{"compound": "Ga1 O6 Sb1 Sr2", "space_group": "I4/m", "method": "PBEsol", "density [g/cm³]": 6.282, "mean distance to the nearest neighbour [Å]": 2.100, "lattice constant a [Å]": 5.527, "lattice constant c [Å]": 8.008, "shortest distance from Ga to another atom [Å]": 1.974, "observed": "density 6.22 g/cm³ (tetragonal), a = 5.54, c = 7.9 Å (B-site ordered tetragonal double perovskite, 300 K, laboratory powder XRD)"}
{"compound": "HfZr3O8", "space_group": "P1", "system": "-3% uniaxial strain along [001]", "method": "HSE06@PBE", "calculated band gap [eV]": 5.7}
{"compound": "ordered Sc0.5In0.5N", "space_group": "R-3m", "method": "LDA", "lowest optical phonon at the zone centre (negative if imaginary) [cm⁻¹]": 135.8}
{"compound": "ordered InTe0.25Se0.25S0.5", "space_group": "P3m1", "method": "MACE-MPA-0+D3(BJ) (machine-learned potential)", "shear modulus (Hill average) [GPa]": 13.94, "Young's modulus (Hill average) [GPa]": 35.02, "elastic constant C11 [GPa]": 61.36, "elastic constant C12 [GPa]": 23.33, "elastic constant C13 [GPa]": 8.06, "elastic constant C33 [GPa]": 31.41}
{"compound": "Cd1 Li1 P1", "space_group": "F-43m", "system": "same cell size and shape as LiZnP", "method": "PBE+D3", "hole mass (harmonic mean over directions) [m_e]": 0.207}
{"compound": "In3GaP4", "space_group": "P-43m", "system": "on the lattice of In3GaAs4", "method": "B3LYP", "calculated smallest direct gap [eV]": 0.952, "observed": "In0.75Ga0.25P (P63mc): band gap 1.6 eV (nanostructure, 10 K, photoluminescence assigned to band-to-band emission)"}
{"compound": "N2 Na1 Ta1", "space_group": "R-3m", "method": "PBE", "mean electron mass [electron masses]": 0.34}
{"compound": "Bi1 Ge1 Sb1 Te4", "system": "free-standing 2D crystal, biaxial in-plane strain ε = +1%", "method": "PET-OMat-S (machine-learned potential)", "energy relative to the unstrained cell [meV/atom]": 1.107, "mean in-plane stress, positive in tension [N/m]": 0.742}
{"compound": "Bi1 In1 Sn1 Te4", "space_group": "R3m", "method": "PBEsol", "calculated band gap [eV]": 0.0}
{"compound": "argutite (GeO2)", "system": "+1.5% isotropic strain within the (001) plane", "method": "GW (G0W0@PBEsol)", "calculated smallest direct gap [eV]": 2.941, "observed": "unstrained GeO2 (rutile, P42/mnm): band gap 4.6 eV (single crystal, spectroscopic ellipsometry)"}
{"compound": "GeSi3", "space_group": "P2/m", "system": "-0.8% biaxial strain in the (100) plane", "method": "Tersoff (force field)", "volume [Å³ per atom]": 20}
{"compound": "Al1 P1", "space_group": "P6_3/mmc", "system": "under a pressure of 2 GPa, starting symmetry P63/mmc", "method": "GFN1-xTB (tight binding)", "volume [Å³ per atom]": 24}
{"compound": "Ag2 S1", "space_group": "Fm-3m", "method": "MACE-MPA-0 (machine-learned potential)", "volume [Å³ per atom]": 20, "observed": "Ag2 S1 (P21/c): volume 18.95 Å³/atom (diffraction)"}
{"compound": "NaZn2", "space_group": "P6/mmm", "method": "PBEsol", "remark": "doubtful", "mean Fermi velocity [10⁵ m/s]": 8.880}
{"compound": "Pb1 S1 Se1 Zn1", "space_group": "P4/mmm", "system": "under 4 GPa", "method": "r2SCAN", "density of states within about 0.2 eV of the Fermi level [states/eV per atom]": 0.182, "mean Fermi velocity [10⁵ m/s]": 7.730}
{"compound": "Al1 Ga2 P3", "space_group": "I-4m2", "method": "MACE-MPA-0 (machine-learned potential)", "elastic constant C44 [GPa]": 54.88, "Poisson's ratio (Hill average)": 0.287, "Vickers hardness (empirical estimate) [GPa]": 6.398, "longitudinal speed of sound in a polycrystal [km/s]": 6.420, "transverse speed of sound in a polycrystal [km/s]": 3.507, "elastic Debye temperature [K]": 423.2}
{"compound": "ordered HfSi0.5Ge0.5", "space_group": "Pmma", "method": "PBE", "volume [Å³ per atom]": 21}
{"compound": "MnP2GeSe6", "system": "sheet", "method": "PBEsol", "largest spin moment on one atom [μB]": 4.044}
{"compound": "BaPbSr2Hf4O12", "space_group": "I4/mmm", "system": "+1% biaxial strain in the (001) plane", "method": "PBEsol", "remark": "doubtful", "hole mass (harmonic mean over directions) [m_e]": 1.298}
{"compound": "Ge1 O8 Si2 Zr1", "space_group": "Pm", "method": "PET-OMAD-S (machine-learned potential)", "lowest optical phonon at the zone centre (negative if imaginary) [cm⁻¹]": 141.4}
{"compound": "B1 CdS", "method": "LDA", "bulk modulus [GPa]": 93, "observed": "CdS (wurtzite, P63mc): bulk modulus 62 GPa (298 K)"}
{"compound": "H2 Hg1 O4 Si1", "space_group": "Pmc2_1", "method": "PBEsol", "mean electron mass [electron masses]": 0.31}
{"compound": "As1 Ba4 Bi1", "space_group": "Cmcm", "system": "(100) in-plane biaxial strain of +2.25%, no out-of-plane cell relaxation", "method": "PBE", "mean distance to the nearest neighbour [Å]": 3.555, "shortest distance from Ba to its first shell of neighbours [Å]": 3.492, "longest distance from Ba to its first shell of neighbours [Å]": 4.450}
{"compound": "B1 NaI", "method": "PBEsol", "mean electronic relative permittivity": 3.478, "long-wavelength refractive index (mean over directions)": 1.865, "birefringence (extraordinary less ordinary index)": 0.000, "observed": "electronic permittivity 2.96, refractive index 1.774 (powder, at 589 nm, grain immersion in white light)"}